Q: What does DFT (PBE) give for trigonal GaInNAs in P3m1?
A: The bulk modulus is 80 GPa.

Q: What does PET-OMAD-S (machine-learned potential) give for trigonal NbSiC2 in P3m1?
A: The bulk modulus is 197 GPa.

Task: estimate the DFT (PBEsol) result for orthorhombic ZnTe2O5 in Pbcn.
Answer: bulk modulus 68 GPa

Task: estimate the PBE+D3(BJ) result for tetragonal In2SbBi in P4mm.
Answer: bulk modulus 40 GPa

Task: estimate the PET-OMAD-S (machine-learned potential) result for Hg3Zn3SSe5 in P3m1.
Answer: bulk modulus 56 GPa

Task: estimate the PET-OMat-S+D3(BJ) (machine-learned potential) result for hexagonal CaReH9 in P63/mmc.
Answer: bulk modulus 42 GPa

Q: What does PBE+D3 give for cubic LaSn3 (lanthanum tristannide) in Pm-3m (on the lattice of LaPb3)?
A: The bulk modulus is 40 GPa.
Measurements on unstrained LaSn3 (Pm-3m) find a bulk modulus of 51.5 GPa (295 K, from elastic constants of the neutron phonon dispersion).

Task: estimate the DFT (PBEsol) result for cubic NiSb (nickel antimonide) in Fm-3m.
Answer: bulk modulus 120 GPa

Q: What does PBEsol+D3(BJ) give for GaAs (gallium arsenide)?
A: The bulk modulus is 72 GPa.
In the lab, it shows a bulk modulus of 78.4 GPa (zincblende).

Q: What does DFT (PBE) give for B2 ruthenium aluminide?
A: The bulk modulus is 203 GPa.
When it is measured, the bulk modulus is 208 GPa.

Task: estimate the MACE-MPA-0 (machine-learned potential) result for cubic YAlO3 (yttrium orthoaluminate) in Pm-3m (on the lattice of LaAlO3).
Answer: bulk modulus 139 GPa
Experimentally, unstrained YAlO3 (Pnma) has a bulk modulus of 204 GPa (room-temperature measured value quoted from Poirier).

Task: estimate the DFT (PBEsol) result for Al2AsSb in Pmm2.
Answer: bulk modulus 62 GPa